compound, space group, case, observed, functional, remark, result
MoTaTe4, -, atomically thin sheet, -, PBEsol, -, mean distance to the nearest neighbour 2.735 Å; height between the outermost atoms 3.799 Å; lattice constant a 3.550 Å; lattice constant b 6.143 Å; mean distance from the Te site to its 3 nearest neighbours 2.754 Å
HgPbSe2, -, "atomically thin sheet, +0.75% biaxial strain in its plane", -, LDA, -, electron affinity 5.50 eV
PtHfSe2Te2, P2/m, at 1.5 GPa, -, MACE-MPA-0 (machine-learned potential), -, volume 25.8 Å³ per atom
AlGa3O6, Cm, -, -, PBE+D3, doubtful: it includes the strain energy of another functional's geometry, formation energy -2.14 eV per atom
IrCo3, P-6m2, -1% biaxial strain in the (0001) plane, -, PET-OMat-S (machine-learned potential), -, "energy relative to the unstrained cell 3.516 meV/atom; mean in-plane stress, positive in tension -4.771 GPa"
2H-GaCuO2, -, +2% biaxial strain in the (0001) plane, "unstrained GaCuO2 (rhombohedral delafossite, R-3m): highest zone-centre phonon 729 cm⁻¹ (Raman spectroscopy)", r2SCAN, without LO-TO splitting, highest zone-center phonon 758 cm⁻¹
PbSi5Ge6, P3m1, +2% uniaxial strain along [0001], -, RPBE, -, volume 25.0 Å³ per atom
TiZrO4, Cm, +1.6% uniaxial strain along [010], -, LDA, doubtful, hole mass (harmonic mean over directions) 6.329 m_e
Hf3BC2, I4/mmm, at 4 GPa, -, PBE, -, change in volume -1.793 %
CoB, Pnma, +1.2% uniaxial strain along [010], unstrained CoB (Pnma): volume 7.86 Å³/atom (diffraction), PET-OMat-S (machine-learned potential), -, volume 7.8 Å³ per atom
NbTaP2, P3m1, -, -, PBEsol, -, density of states at the Fermi level 0.434 states/eV per atom; mean Fermi velocity 2.062 10⁵ m/s
AuInAsCl, Pmn21, on the lattice of AuInPCl, -, PBE+D3(BJ), doubtful, density of states within about 0.2 eV of the Fermi level 0.179 states/eV per atom